DFT results

rock salt InN [Fm-3m]; r2SCAN; calculated band gap 0.42 eV [experiment: InN (phase not stated): band gap 0.7 eV (298 K, low doping, approximate)]
RbIO$_3$ [R3m]; G0W0 with the Bethe-Salpeter equation (from r2SCAN); calculated optical gap by G0W0 and the Bethe-Salpeter equation 4.59 eV; energy of the lowest direct exciton by G0W0 and the Bethe-Salpeter equation 4.59 eV; calculated binding energy of the exciton that the optical gap counts 0.52 eV [experiment: optical gap 4.0 eV (at an unstated temperature)]
LiAsTe$_2$ [R-3m]; HSE06+D3; calculated least direct gap 1.67 eV; density 5.98 g/cm³; energy above competing phases 45 meV/atom
NiGe$_3$P$_4$ [I-42m]; r2SCAN+rVV10; density 4.45 g/cm³; energy above competing phases 11 meV/atom; cohesive energy 4.08 eV/atom
Li$_5$Mg$_3$Pd$_5$Ge$_5$ [R3m], wavelength: 532, thickness: 10; PBEsol; redness a* -3; yellowness b* 65; chroma C* 65; share of sunlight that a flat surface absorbs 24 %; transmittance of daylight through a film 10 nm thick 73 %; width of the hyperbolic range of photon energy 0.00 eV
Ag$_3$TaTe$_4$ [P-43m]; HSE06; calculated least direct gap 2.35 eV; density 6.10 g/cm³; energy above competing phases -67 meV/atom
C$_2$HN$_3$ [Cc]; r2SCAN; volume 5.6 Å³/atom
Li$_3$(OH)$_2$I [Pmmn]; r2SCAN+D4; magnetic moment 0.00 μB/atom
K$_3$AsI [P6$_3$/mmc]; r2SCAN+rVV10; formation energy -0.76 eV/atom
SrMg$_2$Cl$_6$ [P-31m]; r2SCAN+rVV10; magnetic moment 0.00 μB/atom
scheelite-type LuAsO$_4$; r2SCAN with spin-orbit coupling; spin splitting at the valence edge in r2SCAN 0.000 meV; Rashba coefficient of the valence edge in r2SCAN 0.00 eV Å; spin splitting at the conduction edge in r2SCAN 0.000 meV; Rashba coefficient of the conduction edge in r2SCAN 0.00 eV Å; valley splitting of the valence edge in r2SCAN 0.000 meV
CsAg$_2$PS$_4$ [C2]; r2SCAN+rVV10; magnetic moment 0.00 μB/atom
LiSc$_2$Ir [Fm-3m]; r2SCAN; volume 17.3 Å³/atom
CaAuAs [F-43m], temperature: 300; r2SCAN; Seebeck coefficient without doping at 300 K on which both models of scattering agree 0 μV/K
Ca$_2$NiN$_2$ [I4/mmm]; r2SCAN+rVV10; largest atomic moment 1.09 μB; magnetisation 0.00 T; lead of parallel spins over the best other order -63 meV per magnetic atom
Pd$_4$Cu$_3$In [I4/mmm]; r2SCAN; phonon-limited resistivity at 300 K along the best direction in r2SCAN 3.69 μΩ cm
AcWN$_3$ [R3c]; r2SCAN; magnetic moment 0.00 μB/atom
Y$_2$TlGe$_2$ [P4/mbm]; r2SCAN; calculated band gap 0.00 eV
LaPaN$_2$Se [P4mm]; r2SCAN; magnetic moment 0.00 μB/atom
PtGeSe [Pca2$_1$]; r2SCAN+rVV10; density 10.45 g/cm³; cohesive energy 4.92 eV/atom [experiment: density 10.57 g/cm³ (X-ray density)]
BaAu$_2$H [P-6m2]; phonons alone in PBEsol, at 300 K; mean free path of electrons at 300 K 15.4 nm
Sb$_2$TeSe$_2$ [R3m]; HSE06 with spin-orbit coupling; Rashba coefficient of the valence edge in HSE06 2.07 eV Å; overall share of the conduction edge's spins on one axis in HSE06 50 %; excess of the least direct gap over the band gap with spin-orbit coupling in HSE06 0.00 eV; overall share of the valence edge's spins on one axis in HSE06 50 %; valley splitting of the valence edge in HSE06 0.000 meV
NbSe$_2$Br$_2$ [C2/m]; r2SCAN; electron effective mass 0.73 m_e
CuF$_3$ [R-3c]; r2SCAN; formation energy -1.66 eV/atom